Calculated properties

Calculations on monoclinic SbO2 (C2) with a learned potential, on a structure that the potential relaxed and DFT didn't yield a volume after relaxation with a machine-learning interatomic potential instead of DFT of 16.42 Å^3/atom, an E_f (MLIP energy and geometry, not DFT-relaxed) of -1.406 eV atom⁻¹ and a MLIP energy above competing phases (MLIP-relaxed structure, no DFT relaxation) of 194 meV/atom. Experimentally, Sb2O4 (phase not stated) has a formation enthalpy of -907.5 kJ/mol (298 K). Experimentally, SbO2 (Pna21) has a volume of 12.83 Å³/atom (diffraction).

With a learned potential, on a structure that the potential relaxed and DFT didn't, we obtain for Ag2S3O6 (C2/c) a volume after relaxation with a machine-learning interatomic potential instead of DFT of 14.80 Å^3/atom, an E_f (MLIP energy and geometry, not DFT-relaxed) of -0.907 eV atom⁻¹ and a MLIP energy above competing phases (MLIP-relaxed structure, no DFT relaxation) of 103 meV/atom.

With a learned potential, on a structure that the potential relaxed and DFT didn't, we obtain for monoclinic CaAgO2 (C2/m) a volume after relaxation with a machine-learning interatomic potential instead of DFT of 13.38 Å^3/atom, an E_f (MLIP energy and geometry, not DFT-relaxed) of -1.618 eV atom⁻¹ and a MLIP energy above competing phases (MLIP-relaxed structure, no DFT relaxation) of 91 meV/atom.

Calculations on rhombohedral Rh3V4 (R-3) with a learned potential, on a structure that the potential relaxed and DFT didn't yield a volume after relaxation with a machine-learning interatomic potential instead of DFT of 13.51 Å^3/atom, an E_f (MLIP energy and geometry, not DFT-relaxed) of -0.293 eV atom⁻¹ and a MLIP energy above competing phases (MLIP-relaxed structure, no DFT relaxation) of 119 meV/atom.